When BaMgB2O5 (C2) (-0.5% biaxial strain in the (100) plane) is calculated with SevenNet-0+D3(BJ) (machine-learned potential) (remark: without LO-TO splitting), the highest-frequency Γ mode without LO–TO splitting is 1323 cm-1.
We ran AM05 on Ba4Co2Ag2CN (I4/mmm) and found that its V/N is 23.5 Å³ per atom.
We ran optB86b-vdW on ZnMoO4 (P2/c) and found that its V/N is 11.0 Å³ per atom. Measurements on ZnMoO4 (P-1) find a volume of 14.27 Å³/atom (diffraction).
We ran r2SCAN meta-GGA on RbScC2S2O4 (P-1) and found that its ε_s is 8.2.